Simulation summary

r2SCAN predicts that Ti<sub>2</sub>VW [Fm-3m] has a magnetic moment of 0.7 Bohr magnetons per atom.

r2SCANh predicts that Cd2Zn2Te3Se [C2] has a computed electronic band gap of 1.8 eV.

r2SCAN predicts that the (100) surface of HfZr2C2 [Fddd] has an electron work function of 3.4 eV.

r2SCAN gives Cr2Ta2O11 [R-3m] a V/N of 15 Å^3/atom.

r2SCAN predicts that pseudowollastonite-type barium germanate has a magnetic moment of 0.0 Bohr magnetons per atom.

HSE06+D3 gives Ge(SeO<sub>3</sub>)<sub>2</sub> [P2<sub>1</sub>/c] a ΔE<sub>f</sub> of -1.1 eV atom⁻¹.

r2SCAN+rVV10 predicts that ordered Ba<sub>0.5</sub>Sr<sub>0.5</sub>O [R-3m] has a mass density of 5.64 g/cm³, a formation energy ΔE<sub>cp</sub> relative to the most competing phases of 22 meV atom⁻¹ and a cohesive energy E<sub>c</sub> of 5.38 eV atom⁻¹.

r2SCAN+rVV10 predicts that beta-GeS2 [P21/c] has a highest principal lattice thermal conductivity (LTC) at 300 K from an r2SCAN phonon BTE calculation of 1.69 W/mK.

r2SCAN predicts that Th<sub>2</sub>CoC [Cmcm] has a mass density of 11.24 g/cm³, a formation energy ΔE<sub>cp</sub> relative to the most competing phases of 9 meV atom⁻¹, a cohesive energy E<sub>c</sub> of 6.35 eV atom⁻¹ and a DOS(E<sub>F</sub>) of 0.58 per eV per atom.

r2SCAN+rVV10, from the optical spectrum predicts that ScHf<sub>2</sub>N<sub>3</sub> [P-3m1] has a Drude plasma energy ħω_p of 7.13 eV.

HSE06 gives cubic zinc peroxide a computed smallest direct band-gap energy E<sub>g</sub>,dir of 4.64 eV, a mass density of 5.55 g/cm³ and a formation energy ΔE<sub>cp</sub> relative to the most competing phases of 255 meV atom⁻¹. As measured, it has a density of 5.5 g/cm³.

r2SCAN predicts that the (321) surface of V6CoNi [Pm-3] (no spin) has a surface energy γ of 3.2 J m⁻².

r2SCAN gives MgMo<sub>3</sub>S<sub>4</sub> [P-1] a κ<sub>lat</sub> along the a axis at 300 K from the phonon Boltzmann equation in r2SCAN of 1.95 W/mK, a BTE-calculated b-direction phonon thermal conductivity κ<sub>ph</sub> at 300 K in r2SCAN of 2.07 W/mK, a κ<sub>L</sub> along c at 300 K (r2SCAN-BTE) of 2.53 W/mK, a phonon mean free path at which the normalized cumulative κ<sub>L</sub> reaches 0.5 (BTE with r2SCAN, T = 300 K) of 27.2 nm, a direction-averaged phonon thermal conductivity of the isotopically pure crystal at 300 K from the Boltzmann transport equation with r2SCAN of 2.17 W/mK and a relative weight of four-phonon processes in the scattering of heat-conducting phonons at 300 K (r2SCAN Boltzmann transport) of 21.1 %.

r2SCAN+rVV10 predicts that γ-tin nitride has a mass density of 7.47 g/cm³, a formation energy ΔE<sub>cp</sub> relative to the most competing phases of 8 meV atom⁻¹ and a cohesive energy E<sub>c</sub> of 4.24 eV atom⁻¹. As measured, it has a density of 7.42 g/cm³ (γ, spinel).

HSE06+D3 predicts that aluminum monoselenide [R3m] has a computed smallest direct band-gap energy E<sub>g</sub>,dir of 3.06 eV, a mass density of 3.68 g/cm³ and a formation energy ΔE<sub>cp</sub> relative to the most competing phases of 40 meV atom⁻¹.

r2SCAN predicts that NaIr<sub>2</sub>Ga<sub>2</sub> [P4/nmm] has a computed electronic band gap of 0.0 eV.

HSE06 gives Ca<sub>2</sub>V<sub>3</sub>O<sub>8</sub> [C2/m] (remark: without scattering by spins, k-mesh untested) an aa component of the lattice thermal conductivity tensor at 300 K (phonon Boltzmann equation, DFT-HSE06) of 4.96 W/mK, a lattice thermal conductivity along the b axis at 300 K from the Boltzmann transport equation with HSE06 of 4.73 W/mK, a HSE06 κ<sub>ph</sub>(300 K) along the crystallographic c axis from the Peierls–Boltzmann equation of 5.70 W/mK, an average lattice thermal conductivity without isotope scattering at 300 K from the Boltzmann transport equation using HSE06 of 5.14 W/mK and a largest principal value of the lattice thermal conductivity tensor at 300 K (HSE06, phonon BTE) of 5.72 W/mK.

r2SCAN+rVV10 predicts that chalcopyrite LiInSe2 [I-42d] has a κ<sub>lat</sub> along the a axis at 300 K from the phonon Boltzmann equation in r2SCAN of 6.06 W/mK, a BTE-calculated b-direction phonon thermal conductivity κ<sub>ph</sub> at 300 K in r2SCAN of 6.06 W/mK, a κ<sub>L</sub> along c at 300 K (r2SCAN-BTE) of 7.89 W/mK, a phonon mean free path at which the normalized cumulative κ<sub>L</sub> reaches 0.5 (BTE with r2SCAN, T = 300 K) of 100.4 nm, a direction-averaged phonon thermal conductivity of the isotopically pure crystal at 300 K from the Boltzmann transport equation with r2SCAN of 6.82 W/mK and a relative weight of four-phonon processes in the scattering of heat-conducting phonons at 300 K (r2SCAN Boltzmann transport) of 18.0 %. Experimentally, LiInSe2 (Pna21) has a thermal conductivity of 4.9 W/(m K) (295 K).

r2SCAN predicts that Rb<sub>2</sub>AuI<sub>4</sub> [P4/mmm] has a modulus of elasticity in shear of 5 GPa and a Young modulus of 13 GPa.

r2SCAN predicts that Pd<sub>5</sub>B<sub>2</sub> [C2/c] has an electron-phonon resistivity at 300 K of 19 micro-ohm cm. As measured, Pd5B2 (C2/c) has a resistivity of 26 μΩ cm (293 K).

r2SCAN predicts that Pd<sub>4</sub>Al [P2<sub>1</sub>3] has a ΔE<sub>f</sub> of -0.5 eV atom⁻¹.

r2SCAN, from the Fermi surface predicts that Ir<sub>2</sub>TiAl [I4/mmm] has a directionally averaged Drude plasma energy of 4.87 eV.

Boltzmann equation in PET-MAD, on a structure that the potential relaxed and DFT didn't predicts that indium phosphide [F-43m] (temperature: 300, grain: 20) has a coherence (tunnelling) conductivity normalised to total κ<sub>L</sub> at 300 K (BTE, MLIP force constants) of 0.77 %, a 4ph share of the total scattering rate of heat-carrying phonons at 300 K (phonon BTE with an ML potential) of 32.8 %, a phonon MFP at 50% of cumulative κ<sub>L</sub> at 300 K from the Boltzmann transport equation with an MLIP of 620.6 nm, a phonon thermal conductivity along a at 300 K from the BTE with MLIP force constants of 68.08 W/mK, a MLIP-based phonon thermal conductivity in the b direction at 300 K from Boltzmann transport theory of 68.08 W/mK and a MLIP-based BTE lattice thermal conductivity along c at 300 K of 68.08 W/mK. Measurements on InP (F-43m) find a thermal conductivity of 70 W/(m K) (cubic).

vdW-DF3-opt2 gives Sc<sub>3</sub>Te<sub>4</sub> [R3m] an energy per unit area required to peel a layer from the bulk of 20.9 meV Å⁻².